First-principles data

According to DFT (PBE), the (110) surface of InAl2N3 (Cmc21) (14.7 Å film) has an electron affinity (EA) of 3.75 eV.
At the DFT (PBE) level, the (001) face of stishovite (silica) (P4_2/mnm, no. 136) (8.1 Å film) shows a ⟨dNN⟩ of 1.703 Å, a geometric slab thickness excluding atomic radii of 7.006 Å and a smallest interatomic separation of 1.667 Å.
According to HSE06+D3(BJ), Mg2ZnHgSeTe3 (Aem2, no. 39) has a calculated energy gap of 1.63 eV.
At the r2SCAN meta-GGA level, the point defect Sr_Ca in CaPtSi3 (I4mm, no. 107) (1 in 5) shows an a-axis lattice constant of 4.248 Å, a c-axis length of 9.856 Å, an avg. dopant–NN distance (17 neighbors) of 3.277 Å and a ΔV/V (per-atom volumes) of 1.079 %.
At the PBE+D3(BJ) level, the (11-20) face of AuSbTe2 (R3m, no. 160) (8.3 Å film) shows a workfunction of 5.04 eV.
At the DFT (PBEsol) level, the (11-20) face of WSiC2 (P6_3mc, no. 186) (7.7 Å film) shows a specific surface energy of 2.17 J/m².
According to SCAN, C15 Mg2La has a N(E) within ~0.4 eV of EF of 0.904 states/eV per atom.
According to PBE0@PBE, a sheet of CdBiO2Cl (P21/m) (1 layer) has an electron affinity (EA) of 3.16 eV.
According to DFT (PBEsol), ZrMn4Al8 (I4/mmm, no. 139) has a formation energy from the elements of -0.36 eV per atom.
At the DFT (PBE) level, the (0001) surface of C40 NbSi2 (P6422) (4.4 Å film) shows a N(E) within ~0.2 eV of EF of 0.624 states/eV per atom.
According to PBE+D3(BJ), a 2D sheet of indium monotelluride (P6_3/mmc, no. 194) (1 layer) has a ⟨dNN⟩ of 2.824 Å, a height difference Δz between the highest and lowest atoms of 5.600 Å and an a-axis lattice constant of 4.313 Å.
According to PET-OMAD-S (machine-learned potential), Ga substituting for Al in Re3Al (Cmcm) (1 in 6) has an energy of substitution of 0.28 eV.
According to r2SCAN meta-GGA, the (100) surface of AgCuIn4 (I422) (10.2 Å film) has a specific surface energy of 0.59 J/m².
At the DFT-LDA level, diamond-cubic Ge (Fd-3m) shows a cell volume per atom of 22.3 Å³ per atom. As measured, Ge (Fd-3m) has a volume of 22.64 Å³/atom (298 K, diffraction).
According to DFT (PBEsol), the point defect Na_Mg (site 2 of 2) in ordered Mg0.75Zn0.25F2 (C2/m, no. 12) (16.7% Na) has an a-axis lattice constant of 9.405 Å, a b-axis lattice constant of 6.201 Å, a c-axis length of 4.693 Å, an avg. dopant–NN distance (6 neighbors) of 2.189 Å and a ΔV/V (per-atom volumes) of 2.824 %.
At the DFT (PBEsol) level, the point defect Mo_Hf in HfZrTiN3 (P3m1, no. 156) (1 in 4) shows an energy of substitution of 2.95 eV.
At the r²SCAN+D3(BJ) level, the neutral point defect V_In (next to 6 In and 6 Ti) in ZrTiInN (P-6m2, no. 187) (32-atom cell) shows a N(E) within ~0.4 eV of EF of 0.512 states/eV per atom.
At the DFT (PBE) level, Sn substituting for In in Sc3InN4 (C2/m) (1 in 4) shows an a-axis lattice constant of 14.04 Å, a b-axis lattice constant of 3.228 Å, a c-axis length of 10.64 Å, an avg. dopant–NN distance (6 neighbors) of 2.256 Å and a ΔV/V (per-atom volumes) of -0.419 %.
According to DFT (PBEsol), the (001) surface of HfPtSi (Pnma) (11.3 Å film) has a ⟨dNN⟩ of 2.537 Å, a geometric slab thickness excluding atomic radii of 9.855 Å and a smallest interatomic separation of 2.422 Å.
At the rev-vdW-DF2 level, a 2D sheet of 1T-tantalum diselenide (2 layers) shows a workfunction of 4.98 eV. Experiment gives TaSe2 (P63/mmc) a work function of 5.5 eV (film, 4 layers, in-situ ultraviolet photoemission).
At the DFT (PBE) level, zinc-blende gallium phosphide shows an εs of 12.9. In the lab, it shows a static permittivity of 11 (298 K).
At the SCAN level, the (010) surface of SrSiN2 (P21/c) (10.9 Å film) shows an electron affinity (EA) of 1.26 eV.
According to SevenNet-l3i5 (machine-learned potential), TiSO (Cmmm, no. 65) has a formation energy from the elements of -1.94 eV per atom.
According to DFT (PBEsol), Cu2Sb-type manganese aluminum germanide (P4/nmm, no. 129) has an a-axis lattice constant of 3.848 Å, a c-axis length of 5.833 Å, a density of 5.944 g/cm³, a ⟨dNN⟩ of 2.507 Å and a smallest interatomic separation of 2.503 Å. In the lab, it shows a = 3.91, c = 5.943 Å (tetragonal, X-ray diffraction) and a density of 5.65 g/cm³ (tetragonal).